Computed values

scheelite-type CaMoO4 in I41/a | HSE06+BSE | E_b (lowest direct exciton) 1.458 eV | E_opt (first bright exciton) 3.920 eV | BSE refractive index at 589 nm 2.047; vs experiment: refractive index = 1.974 (powellite, tetragonal, at 589 nm)
RuIr7 in Fm-3m, neutral Ru-on-Ir antisite (next to 12 Ir), 32-atom cell | optB86b-vdW | density of states within about 0.4 eV of the Fermi energy 0.965 states/eV per atom
Zn3BPO7 in Cm, S substituting for O (site 1 of 9), 1 in 28 | GAM (remark: doubtful: it includes the strain energy of another functional's geometry) | substitution energy 2.94 eV
NbMo3Se6Te2 in P3m1, point defect Va_Te× (site 2 of 2), 36-atom simulation cell | r²SCAN+rVV10 | average outward movement of the atoms coordinating the defect site -0.003 Å | largest atomic shift in the host crystal 0.069 Å
NbVMoSi2 in Cmmm | vdW-DF (remark: doubtful: it includes the strain energy of another functional's geometry) | formation enthalpy -0.32 eV/atom
alpha-SrTa2O6, point defect As_O (site 2 of 4), substitution level 1/24 | r²SCAN+D3(BJ)-ATM | calculated maximum bandgap in the neighbourhood of the Fermi energy 1.067 eV | calculated highest occupied to lowest unoccupied eigenvalue gap 0.984 eV; vs experiment: undoped SrTa2O6 (Pnma): band gap = 4.4 eV (powder, diffuse-reflection absorption spectroscopy)
TiTaNbRh in F-43m, (1 1 0) slab, film thickness 4.5 Å | GAM (remark: doubtful) | density of states within about 0.2 eV of the Fermi energy 1.013 states/eV per atom
ScTiIrNi in F-43m | HSE06 hybrid DFT | density of states within about 0.2 eV of the Fermi energy 0.547 states/eV per atom | average Fermi velocity 4.684 10⁵ m/s
BaWO4 in P2_1/m, point defect Se_O (site 2 of 3), substitution level 1/16 | HSE06 hybrid DFT | calculated maximum bandgap in the neighbourhood of the Fermi energy 3.245 eV | calculated highest occupied to lowest unoccupied eigenvalue gap 3.245 eV
Hf4TiC5, (100) thin film, ≈7-Å-thick layer, film plane {310} in the underlying cubic frame, outermost C exchanged for Si | DFT (PBEsol) | WF 3.89 eV
SrBi2Al2O7 in R32, point defect Va_O× (2-fold site), 48-atom cell, μ_i = μ_i(pure element) | r2SCAN meta-GGA | formation energy E_f 6.11 eV
NpCl3 in P63/m, (0001) surface, 4.2 Å film | LDA+U+SOC | calculated energy gap 3.08 eV
Cd3Zn4Te7 in P1, point defect Va_Te× (site 2 of 7), 42-atom simulation cell | HSE06 hybrid DFT | calculated maximum bandgap in the neighbourhood of the Fermi energy 2.040 eV | calculated highest occupied to lowest unoccupied eigenvalue gap 2.040 eV
CoAu2CuSn4 in P2/m, point defect Cd_Cu, substitution level 1/4 | r2SCAN meta-GGA | density of states within about 0.4 eV of the Fermi energy 0.470 states/eV per atom
SrAuZn2Sn in I4mm, point defect Va_Sr×, 25-atom cell, μ_i = μ_i(pure element) | MS1 (remark: doubtful: it includes the strain energy of another functional's geometry) | formation energy E_f 3.38 eV
La2CuIn7 in P4mm, point defect Va_In× (site 3 of 5), 30-atom cell, μ_i = μ_i(pure element) | PET-MAD-S 1.6 (machine-learned potential) | formation energy E_f -0.17 eV